| Compound | Symmetry | Case | Method | Remark | Result | observed |
|---|---|---|---|---|---|---|
| Li16Zn8Al16Se39 | P1 | - | r2SCAN+rVV10 | - | formation energy from the elements -1.12 eV atom⁻¹ | - |
| Na5Ta12N20 | C2/m | (15-3) surface plane | learned potential, on a structure that it relaxed and DFT didn't | - | MLIP adsorption energy of O (MLIP-relaxed structure, no DFT relaxation) -1.13 eV | - |
| Mn5FeCo6 | Cmmm | - | r2SCAN meta-GGA | - | modulus of rigidity (G) 115 GPa; Young's modulus 291 GPa | - |
| SnGe2 | I41/amd | - | r2SCAN meta-GGA | - | volume 26.8 Å³/atom | - |
| Sc8Pt24B | Pm-3m | - | r2SCAN meta-GGA | - | calculated density 16.33 g cm⁻³; energy relative to competing phases -1 meV/atom; E_coh 6.41 eV atom⁻¹; DOS(EF) 0.52 per eV per atom | - |
| Na3As | P63cm | - | HSE06 hybrid DFT | - | formation energy from the elements -0.48 eV atom⁻¹ | formation enthalpy = -200 kJ/mol (powder, experimental enthalpy quoted from thermochemical tables) |
| Tl2Zn3Se4 | Ibam | - | r2SCAN meta-GGA | - | total magnetic moment per atom 0.00 μB per atom | - |
| LiAlS2 | I-42d | - | r2SCAN meta-GGA | - | modulus of rigidity (G) 25 GPa; Young's modulus 63 GPa | - |
| T2-MgAl2C2 | P-3m1 | - | DD-r2SCANH | - | difference between the lowest direct and fundamental band gaps (E_dir − Eg) in DD-r2SCANH 1.33 eV | - |
| NiMn2TiO6 | R-3 | - | r2SCAN+U | - | calculated density 5.08 g cm⁻³; energy relative to competing phases 28 meV/atom | - |
| ScTi2N2 | Immm | (103) surface | r2SCAN meta-GGA | - | electron work function 3.05 eV | - |
| NaCaSb | Pnma | - | HSE06 hybrid DFT | - | calculated band gap Eg 1.73 eV | - |
| Ti2RuCu | P4/mmm | (211) surface plane | r2SCAN meta-GGA | - | surface energy 2.31 J/m2 | - |
| Gd4Si2O7S3 | I41/amd | - | r2SCAN meta-GGA | the magnetic order is undecided | total magnetic moment per atom 0.00 μB per atom | - |
| chalcopyrite CdSiAs2 | I-42d | - | a search for surface states (r2SCAN) | may differ on a face or cut of like energy | calculated energy depth to which empty surface states extend into the bandgap 0.24 eV; calculated extent of occupied surface states into the band gap 0.00 eV; calculated energy range of the band gap covered by surface states 0.24 eV | - |
| Ti3Ag2Al4 | I4/mmm | (001) surface plane, slab: large | r2SCAN meta-GGA | - | Ead of O using r²SCAN 0.95 eV | - |
| wurtzite AlAs | - | - | HSE06 hybrid DFT | - | calculated direct band gap 2.50 eV; calculated SOC-corrected band gap 2.29 eV; calculated density 3.69 g cm⁻³; energy relative to competing phases 6 meV/atom | AlAs (F-43m): smallest direct gap = 3.02 eV (298 K, at zone centre); AlAs (phase not stated): density = 3760 kg/m³ (4 K); AlAs (zincblende, F-43m): band gap = 2.15 eV (300 K, indirect, excitonic gap, photoluminescence) |
| Rb4CdW2O6F6 | R-3m | - | r2SCAN+rVV10 | - | calculated density 5.34 g cm⁻³; energy relative to competing phases 55 meV/atom; E_coh 4.94 eV atom⁻¹ | - |
| V2Ru | I4/mmm | (001) surface plane | r2SCAN meta-GGA | - | surface energy 3.22 J/m2 | - |
| MgBe3Te2Se2 | Pmn21 | - | HSE06 hybrid DFT | - | calculated band gap Eg 3.30 eV | - |
| Pd4Cu4Al | I4/mmm | - | r2SCAN meta-GGA | - | total magnetic moment per atom 0.00 μB per atom | - |
| B5Se2S3 | R-3m | - | HSE06 with spin-orbit coupling | - | ΔEg (smallest vertical gap minus band gap, HSE06 with SOC) 0.96 eV; SOC-induced band gap narrowing (HSE06) 0.03 eV | - |
| NaSrPd4Si4 | P4/mmm | (001) surface | RPBE | - | H adsorption energy (RPBE) -0.18 eV; CO adsorption energy (RPBE) -0.50 eV; difference in adsorption energy (H minus CO) calculated with the RPBE functional 0.32 eV | - |
| Ni7Sc2O10 | P-1 | (11-1) surface plane | r2SCAN+U | - | surface energy 1.37 J/m2 | - |